Calculated properties

crystal	space group	case	theory	remark	calculated minimum direct energy gap [eV]	measured
Ga3AlP4	Amm2	+2% equibiaxial strain in (001)	PBE0@PBE	-	2.845	-
Sn2SSe3	P-3m1	+1% equibiaxial strain in (0001)	LDA (VWN)	-	0.810	-
Ba4P2FCl	C2/m	+1% equibiaxial strain in (010)	PBE+D4	-	1.381	-
BiSbSe3	Cm	-	HSE06+D3(BJ)	doubtful: the step to a band edge, which was taken from another method's bands, may not hold here	0.644	-
ScGaN2	P-4m2	-	GW (G0W0 from PBEsol)	-	3.764	-
Ga3AlP2As2	Pm	-1.6% equibiaxial strain in (001)	HSE06@PBE	-	1.879	-
Cs2CaH2Cl2	P4/mmm	-	GW (G0W0 from PBE)	-	6.559	-
YLiS2O8	Amm2	external pressure of 10 GPa	PBE0@PBE	-	8.493	-
In2GeSiO7	Cm	-3% biaxial (001) strain at constant perpendicular cell length	HSE06@PBE	-	4.819	-
Cs2CdSe2O6	R-3m	+0.75% equibiaxial strain in (10-10)	HSE06@PBE	-	5.737	-
KSrH3	Pm-3m	-	GW (G0W0 from PBE)	-	3.293	-
Rb2PtCl6	Fm-3m	lattice parameters set to K2PtCl6 values	PBEsol	-	1.687	-
Cu2GaAlO4	P-3m1	-	r²SCAN+rVV10	-	2.672	-
Sc3InAl2N6	Cm	+1.5% biaxial strain in the (001) plane, other dimensions held	HSEsol	-	2.276	-
LaLuO3	P3m1	-	SCAN	-	4.861	LaLuO3 (perovskite, Pnma): optical gap = 5.6 eV
9R-ZnS	-	-	AM05	-	2.252	ZnS (F-43m): band gap = 3.7 eV (295 K, optical transmission)
cubic SrTiO3	Pm-3m	-	GW (G0W0 from PBE)	-	3.748	smallest direct gap = 3.74 eV (photoelectrolysis quantum efficiency)
Pb2HfGeN4	Cm	+3% uniaxial strain along [100]	HSE06@PBE	-	3.106	-
ScYAl2N4	P2/m	-	HSE06	-	1.813	-
InAlSb2	P3m1	-	GW (G0W0 from PBE)	-	1.050	-
CdBr2	-	sheet, under an in-plane biaxial strain of +0.75%	HSE06	-	4.191	-
CsSrCl3	Cmcm	+1.5% biaxial strain in the (100) plane	PBEsol	-	5.224	-
rutile TiO2	P4_2/mnm	+1.5% equibiaxial strain in (110)	WC	-	1.850	unstrained TiO2 (rutile, P42/mnm): smallest direct gap = 3.2 eV
Tl3AsSe2S	Cm	+1.6% uniaxial strain along [001]	PBE0@PBE	-	2.207	-
InGaS2	-	sheet	PBE0@PBE	-	3.560	-
cubic PbZrO3	Pm-3m	-	PBE	-	2.436	-
SnSi2O6	C2	+0.75% equibiaxial strain in (001)	HSE06@PBE	-	5.437	-
Ga3AlO6	Cm	-0.8% equibiaxial strain in (001)	HSE06@PBE	-	4.777	Al0.5Ga1.5O3 (alloy, monoclinic beta, C2/m): band gap = 5.15 eV (film, XPS energy loss onset)
In3GaN4	Pm	-	HSEsol	-	0.992	-
rock-salt RbI	Fm-3m	-	GW (G0W0 from PBE)	-	5.988	band gap = 6.1 eV (rocksalt)
AuBr	P4_2/ncm	+1.6% biaxial (001) strain at constant perpendicular cell length	r²SCAN+D3(BJ)	-	1.906	-
HgZnSTe	P3m1	+0.75% biaxial strain in the (0001) plane	r2SCAN	doubtful: the gap is so narrow that the bands may be crossed or inverted	0.098	-